PBE gives the (010) surface of TiS2 (space group Pca21) (11.8 Å film) (remark: doubtful: the cell may not be fully relaxed) a workfunction of 5.41 eV.
HSE06@PBE gives a (10-10) slab of wurtzite gallium nitride (8.3 Å film) a CBM depth below vacuum of 3.69 eV. In experiments on it, the electron affinity is 4.06 eV ((10-10) face, scanning tunnelling spectroscopy in vacuum).
PBE gives a (1 0 0) slab of Zr<sub>4</sub>CoAu intermetallic (space group I422, no. 97) (13.3 Å film) a mean nearest-neighbour distance of 2.689 Å, a film thickness (nucleus to nucleus) of 11.57 Å and a minimum interatomic distance of 2.544 Å.
LDA predicts that neutral antisite Ge on the Ti sublattice in Ti<sub>2</sub>SiGe (space group P2/m, no. 10) (under +1.5% of biaxial strain in the (001) plane (on the ordered crystal's own axes), 24-atom cell) has a DOS within ~0.4 eV of E<sub>F</sub> of 0.612 states/eV per atom.